First-principles data

As measured, CuInO2 (R-3m) has a volume of 13.60 Å³/atom (diffraction). When 3R-copper indium oxide is calculated with PBE+D3(BJ), the average volume per atom is 14.2 Å3/atom.
Measurements on CdTe (F-43m) find a formation enthalpy of -0.5269 eV/atom (298 K). When rocksalt cadmium(II) telluride is calculated with PET-MAD-S 1.6 (machine-learned potential), the ΔH_f is -0.42 eV atom⁻¹.
When NaInO (P4/mmm) is calculated with MACE-MPA-0 (machine-learned potential), the bulk modulus is 61 GPa.
In the lab, unstrained HgTe (F-43m) shows a band gap of 0 eV (a semimetal, at an unstated temperature). When wurtzite HgTe (P63mc) (+1.5% biaxial strain in the (11-20) plane) is calculated with DFT (LDA), the calculated band gap E_g is 0.00 eV.
We ran DFT (LDA) on Sr2HfZrO6 (I4/m) (+0.8% biaxial strain in the (001) plane) and found that its average volume per atom is 13.4 Å3/atom.
We ran DFT-PBE on AlNi6Ru (P4/mmm) (+1.6% uniaxial strain along [110]) and found that its electronic DOS in a window of about ±0.2 eV centered on the Fermi energy is 1.076 states/eV per atom, its spin polarisation near the Fermi level is -19.79 %, its max. atomic spin moment m_s is 1.311 Bohr magnetons, its ΔE vs. the undeformed cell is 1.181 meV atom⁻¹ and its uniaxial stress (+ tensile, − compressive) is 2.218 GPa.
When As2AlB3N6 (P3m1) (at 1 GPa) is calculated with rev-vdW-DF2, the calculated band gap E_g is 0.00 eV.
Experimentally, GaAlO3 (alloy, R-3c) has a band gap of 6.45 eV (film, XPS energy-loss onset). We ran PBE0@PBE on GaAlO3 (R32) and found that its calculated band gap E_g is 6.22 eV.